When ordered Sn₀.₅Ge₁.₅C (Cm) is calculated with PBEsol (remark: without LO-TO splitting), the top zone-centre optical mode is 1005 cm⁻¹.
When ordered Sn₀.₅Ge₀.₅Se₂ (C2/m) (+1.5% isotropic strain within the (100) plane) is calculated with PET-OMAD-S+D3(BJ) (machine-learned potential) (remark: doubtful: it relaxed to a cell whose proportions differ from the given one's by over 8%; without LO-TO splitting), the top zone-centre optical mode is 242 cm⁻¹.
When NbSSb (Immm) is calculated with PET-MAD-S 1.6 (machine-learned potential) (remark: without LO-TO splitting), the top zone-centre optical mode is 320 cm⁻¹.
When HfSn₂Te₆ (P3̄m1) is calculated with rVV10 (remark: without LO-TO splitting), the top zone-centre optical mode is 159 cm⁻¹.
When HfMoSn (I4/mmm) is calculated with HSE06 (remark: without LO-TO splitting), the top zone-centre optical mode is 241 cm⁻¹.
When CrPt₄V (Pmmm) (-3% uniaxial strain parallel to [010]) is calculated with r2SCAN (remark: doubtful; without LO-TO splitting), the top zone-centre optical mode is 247 cm⁻¹.
When CuNbO₃ (C2/m) (+1.5% isotropic strain within the (100) plane) is calculated with r2SCAN (remark: without LO-TO splitting), the top zone-centre optical mode is 886 cm⁻¹.
We ran HSE06 on La₂PdSi₃ (Pmm2) (remark: without LO-TO splitting) and found that its top zone-centre optical mode is 410 cm⁻¹.
We ran PBEsol on InGa3Al4As8 (R3m) (on the lattice of InGa3Al4P8) (remark: without LO-TO splitting) and found that its top zone-centre optical mode is 426 cm⁻¹.
We ran PBEsol on Ga₅N₂Sb₃ (Imm2) (remark: without LO-TO splitting) and found that its top zone-centre optical mode is 615 cm⁻¹.
We ran LDA on I₆Pb₂V (C2/m) (remark: without LO-TO splitting) and found that its top zone-centre optical mode is 207 cm⁻¹.
When Cu₂GeO₄ (Fddd) (-1% isotropic strain within the (110) plane) is calculated with PBEsol (remark: doubtful: it relaxed to a cell whose proportions differ from the given one's by over 8%; without LO-TO splitting), the top zone-centre optical mode is 730 cm⁻¹.
We ran r2SCAN on nine-layer rhombohedral BaO₃Ru (-3.6% strain along [112̄0], no Poisson relaxation) (remark: without LO-TO splitting) and found that its top zone-centre optical mode is 694 cm⁻¹. In the lab, unstrained BaO3Ru (9-layer polytype, R-3m) shows a highest zone-centre phonon of 625 cm⁻¹ (single crystal, 300 K, Raman scattering).
When cubic NSc (+3% isotropic strain within the (110) plane) is calculated with r2SCAN (remark: without LO-TO splitting), the top zone-centre optical mode is 277 cm⁻¹. Measurements on NSc (Fm-3m) find a highest zone-centre phonon of 340.7 cm⁻¹ (film, spectroscopic ellipsometry).
When Cu8PdPt (P4/m) (on the lattice of Ir8PdPt) is calculated with PBEsol (remark: without LO-TO splitting), the top zone-centre optical mode is 156 cm⁻¹.
When Ba₂MoO₄ (I4/mmm) is calculated with r2SCAN (remark: without LO-TO splitting), the top zone-centre optical mode is 566 cm⁻¹.